{"compound": "Si3GeSn2", "space_group": "#44", "system": "[001] axis strained uniaxially by +1.6%", "method": "r2SCAN", "volume [Å³/atom]": 25.1}
{"compound": "ordered InSb0.5As0.5", "space_group": "#115", "method": "PBEsol", "volume [Å³/atom]": 31.1}
{"compound": "ScB3N4", "space_group": "#156", "method": "PET-MAD-S 1.6 (machine-learned potential)", "volume [Å³/atom]": 7.8}
{"compound": "PdCoTe2Se2", "space_group": "#10", "method": "PET-OMat-S (machine-learned potential)", "volume [Å³/atom]": 22.0}
{"compound": "Sb2O5", "space_group": "P21/c", "system": "-0.8% biaxial strain in the (100) plane", "expt.": "unstrained Sb2O5 (C2/c): volume 11.37 Å³/atom (diffraction)", "method": "PBEsol", "volume [Å³/atom]": 11.4}
{"compound": "SnHfO4", "space_group": "#216", "method": "r2SCAN+D3(BJ)-ATM", "volume [Å³/atom]": 29.3}
{"compound": "Hf3VWC5", "space_group": "#160", "method": "PET-OMat-S (machine-learned potential)", "volume [Å³/atom]": 11.3}
{"compound": "ordered Ge0.75Sn0.25", "space_group": "#187", "method": "PBEsol", "volume [Å³/atom]": 25.7}
{"compound": "Te3MoO12", "space_group": "#83", "method": "PBEsol", "volume [Å³/atom]": 13.0}
{"compound": "Ti2N2O", "space_group": "#36", "method": "SevenNet-0 (machine-learned potential)", "volume [Å³/atom]": 16.5}
{"compound": "violarite (FeNi2S4)", "expt.": "volume 15.14 Å³/atom (diffraction)", "method": "PBEsol", "volume [Å³/atom]": 14.1}
{"compound": "beta-CsCl", "system": "under biaxial strain of +2% in the (001) plane", "expt.": "unstrained CsCl (Fm-3m): volume 43.24 Å³/atom (diffraction)", "method": "PBEsol+SOC", "volume [Å³/atom]": 42.2}